Simulation summary

## NiCuAl4 (space group No. 123)
SevenNet-l3i5 (machine-learned potential) results
G_VRH: 40.78 GPa
VRH Young's modulus: 108.9 GPa
elastic stiffness c11: 199.1 GPa
elastic stiffness c12: 61.31 GPa
elastic stiffness c13: 84.70 GPa
elastic stiffness c33: 137.6 GPa

## CuO (space group No. 131), +2% strain applied along the [110] axis
DFT-PBE results
density of states within about 0.2 eV of the Fermi energy: 0.563 states/eV per atom
average vF: 2.916 10⁵ m/s
strain energy per atom: 0.417 meV per atom
longitudinal stress in uniaxial tension (+) or compression (−): 0.612 GPa

## WMoRu3Co3 (space group Pm)
DFT-r2SCAN results
volume: 12.7 Å^3/atom

## hexagonal Gd2O2S (space group No. 164)
DFT-r2SCAN results
max. atomic spin moment ms: 6.752 μB
measured: ordered moment 6.78 μB (powder, for Gd, 1.8 K, magnetisation plateau above 12 T)

## Cd3Hf2SnO9 (space group No. 156), cell parameters taken from Pb3Hf2SnO9
DFT-PBEsol results
nearest-neighbor distance averaged over all atoms: 2.081 Å
average Cd-site bond length (3 nearest neighbors): 2.323 Å

## IrPt2TiSi4 (space group Pm)
MACE-MPA-0 (machine-learned potential) results
lowest zone-center optical phonon frequency (negative if imaginary): 61.10 cm-1

## In2GaAlO6 (space group P-6m2), +1.6% uniaxial strain along [0001]
SCAN results
me*: 0.24 m_0

## NbAs2 (space group No. 139)
DFT (LDA) results
formation energy from the elements: -0.47 eV/atom

## LuGa2AlO6 (space group No. 146)
MACE-MPA-0+D3(BJ) (machine-learned potential) results
remark: without LO-TO splitting
highest optical phonon frequency at Γ: 667 cm-1

## Ag2TaNbO6 (space group No. 148)
HSE06@PBE results
theoretical min. direct gap: 3.577 eV

## K2Sr3La2O7 (space group No. 71)
optB88-vdW results
volume: 18.6 Å^3/atom

## CsCl-type LaHg (space group Pm-3m)
DFT-r2SCAN results
bulk modulus: 55 GPa

## PtMoSe4 (space group P-3m1)
GFN1-xTB (tight binding) results
remark: doubtful: it relaxed to a cell whose proportions differ from the given one's by over 8%; without LO-TO splitting
highest optical phonon frequency at Γ: 219 cm-1

## SrPbSn2O6 (space group No. 121), -0.5% strain applied along the [110] axis
DFT-PBE results
volume: 13.8 Å^3/atom

## Si2GeO6 (space group No. 21), under biaxial strain of +1% in the (010) plane
PET-MAD-S 1.6 (machine-learned potential) results
volume: 14.6 Å^3/atom

## MoPtS4 (space group No. 12)
r2SCAN+rVV10 results
volume: 18.8 Å^3/atom

## Ti4Al2CN (space group No. 164)
DFT-PBE results
remark: doubtful: it includes the strain energy of another functional's geometry
formation energy from the elements: -0.96 eV/atom

## antifluorite Mg2Sn (space group No. 225)
r2SCAN+D3(BJ) results
formation energy from the elements: -0.27 eV/atom
measured: formation enthalpy -76.57 kJ/mol (antifluorite, 300 K)

## NbAs (space group No. 109)
PBE+D3(BJ)-ATM results
volume: 17.2 Å^3/atom
measured: volume 17.39 Å³/atom (diffraction)

## CaAgGe (space group No. 189), under biaxial strain of +0.5% in the (0001) plane
DFT-PBEsol results
volume: 20.9 Å^3/atom

## In3GaNAs3 (space group No. 25)
DFT-PBEsol results
G_VRH: 30.57 GPa
VRH Young's modulus: 80.24 GPa
VRH Poisson's ratio: 0.312
hardness (Vickers, empirical estimate): 4.616 GPa
longitudinal sound velocity vl (polycrystalline): 4.374 km/s
transverse elastic wave velocity in the polycrystal: 2.285 km/s

## NaAuSe (space group No. 129)
B3LYP results
remark: doubtful: the run may have ended in a false, metastable or unconverged electronic or spin state
theoretical bandgap energy: 0.00 eV

## BaSrIrO4 (space group No. 107), under biaxial strain of +2.4% in the (001) plane
vdW-DF-C09 results
density of states within about 0.2 eV of the Fermi energy: 0.588 states/eV per atom

## GaB5N3P3 (space group No. 38)
PET-OMat-S+D3(BJ) (machine-learned potential) results
lowest zone-center optical phonon frequency (negative if imaginary): -174.2 cm-1